First-principles data

PBE run on trigonal CrVTaC (#164) (remark: doubtful: it includes the strain energy of another functional's geometry) finished: formation energy = -0.10 eV per atom
r²SCAN run on tetragonal NbScO₄ (#115) finished: calculated band gap = 2.27 eV [experiment: NbScO4 (monoclinic wolframite-type, P2/c): band gap = 4.8 eV (powder, UV-vis diffuse reflectance)]
PBEsol run on orthorhombic WPO₅ (#62) (remark: doubtful) finished: density of states within about 0.4 eV of the Fermi level = 0.367 states/eV per atom
PBE run on Fe9Ga2Si (I4/mmm) finished: density of states within about 0.4 eV of the Fermi level = 0.907 states/eV per atom, spin polarisation near the Fermi level = -28.22 %, largest spin moment on one atom = 2.473 μB
MACE-MPA-0 (machine-learned potential) run on hexagonal Li₆CS (#187), +3% equibiaxial strain in (0001), other strain components zero finished: energy relative to the unstrained cell = 7.485 meV/atom, mean in-plane stress, positive in tension = 3.057 GPa
LDA run on monoclinic SnSi₅ (#12), +1.5% isotropic strain within the (100) plane finished: longest distance from Si to its first shell of neighbours = 2.582 Å, strain normal to the (100) plane = -0.757 %
PBE run on monoclinic TaLuO₄ (#14) (remark: doubtful) finished: hole mass (harmonic mean over directions) = 2.817 m_e
rSCAN run on AgZn (P4/mmm), started as Cmmm (remark: doubtful: it includes the strain energy of another functional's geometry) finished: energy relative to the P4/mmm structure = 0.53 meV/atom
PBEsol run on monoclinic ZrHfSi₂O₈ (#8) finished: lowest optical phonon at the zone centre (negative if imaginary) = 114.2 cm⁻¹, mean electronic relative permittivity = 3.846, long-wavelength refractive index (mean over directions) = 1.961
PET-MAD-S 1.6+D3(BJ) (machine-learned potential) run on trigonal ordered GaTe₀.₇₅Se₀.₂₅ (#156) finished: volume = 28.7 Å³ per atom
PET-MAD-S 1.6 (machine-learned potential) run on trigonal ordered Ga₀.₅Al₀.₅P (#156), +1.6% strain applied along the [0001] axis finished: lowest optical phonon at the zone centre (negative if imaginary) = 99.83 cm⁻¹
PBEsol run on Sr3CoIrO6 (R-3c), +3% biaxial strain in the (0001) plane finished: volume = 13.7 Å³ per atom
Stillinger-Weber (force field) run on trigonal Hg₃Cd₃SSe₅ (#156) finished: shear modulus (Hill average) = 25.63 GPa, Young's modulus (Hill average) = 66.41 GPa, elastic constant C11 = 90.17 GPa, elastic constant C12 = 37.40 GPa, elastic constant C13 = 34.26 GPa, elastic constant C33 = 94.83 GPa
PBE run on trigonal Mn₂NCl (#156) (remark: doubtful: it includes the strain energy of another functional's geometry) finished: formation energy = -0.32 eV per atom
SevenNet-0 (machine-learned potential) run on cubic FeScS₃ (#221) finished: lowest optical phonon at the zone centre (negative if imaginary) = -170.3 cm⁻¹
r²SCAN run on TiVMnFe (P4mm) finished: mean Fermi velocity = 4.321 10⁵ m/s
EAM (force field) run on orthorhombic Mo₄W₃ (#69), +1.6% isotropic strain within the (001) plane finished: energy relative to the unstrained cell = 11.94 meV/atom, mean in-plane stress, positive in tension = 7.359 GPa
r²SCAN run on Ru2MoSi6 (I4/mmm) finished: formation energy = -0.29 eV per atom
PBE+D3 run on trigonal ordered GaTe₀.₂₅Se₀.₇₅ (#156) finished: mean electron effective mass = 0.09 electron masses
vdW-DF-C09 run on SiGe (P63/mmc) finished: density of states within about 0.2 eV of the Fermi level = 0.357 states/eV per atom, mean Fermi velocity = 11.81 10⁵ m/s
PW91 run on hexagonal Ga₃N₂As (#186) finished: calculated band gap = 0.00 eV
MACE-MPA-0 (machine-learned potential) run on orthorhombic ordered Mg₀.₇₅Zn₀.₂₅O (#44), -1% strain applied along the [100] axis finished: energy relative to the unstrained cell = 0.294 meV/atom, uniaxial stress, positive in tension = -0.842 GPa
LDA run on tetragonal Ga₆InAlAs₈ (#121) finished: hole mass (harmonic mean over directions) = 0.086 m_e
PBE run on orthorhombic TaZrHf₂O₈ (#25), -1% isotropic strain within the (001) plane finished: volume = 11.0 Å³ per atom
HSE06@PBE run on monoclinic Ta₂LuYO₈ (#3), +3% equibiaxial strain in (001), other strain components zero finished: calculated smallest direct gap = 6.371 eV
PBEsol run on orthorhombic TiBaO₃ (#38), +3% strain applied along the [010] axis finished: lattice constant a = 3.914 Å, lattice constant b = 5.855 Å, lattice constant c = 5.740 Å, density = 5.887 g/cm³, mean distance to the nearest neighbour = 2.054 Å, shortest distance from Ti to its first shell of neighbours = 1.853 Å [experiment: TiBaO3 (Amm2): a = 3.983, b = 5.675, c = 5.695 Å (diffraction, on the paper's own axes); unstrained TiBaO3 (tetragonal, P4mm): density = 6000 kg/m³]
PBEsol run on hexagonal InSbS₂ (#187) finished: lowest optical phonon at the zone centre (negative if imaginary) = -40.30 cm⁻¹
SevenNet-0+D3(BJ) (machine-learned potential) run on orthorhombic AlInAsSb (#25), +0.75% isotropic strain within the (100) plane finished: energy relative to the unstrained cell = 0.837 meV/atom, mean in-plane stress, positive in tension = 0.619 GPa
HSE06 run on tetragonal CrHf₄N₅ (#87) finished: largest spin moment on one atom = 3.229 μB
r²SCAN run on rhombohedral Ru₃W (#166) finished: formation energy = 0.41 eV per atom
vdW-DF-cx run on tetragonal YOCl (#129) finished: calculated band gap = 4.97 eV
PBE run on Ta (Im-3m) finished: volume = 18.3 Å³ per atom [experiment: volume = 18.01 Å³/atom (diffraction)]